First-principles data

Compound; Symmetry; measured; Functional; Result
BiSb2Te3; P-3m1; -; r2SCAN+rVV10; K0 33 GPa
orthorhombic RuSi (011) surface; Pnma; -; PBEsol; WF 4.74 eV
monoclinic Co3Ir7; C2/m; -; r2SCAN; "shear modulus G 173 GPa; modulus of elasticity 435 GPa"
trigonal Y2MoO6; P321; Y2MoO6 (C2/c): volume = 12.70 Å³/atom (diffraction); r2SCAN+U; V/N 13.2 Å3/atom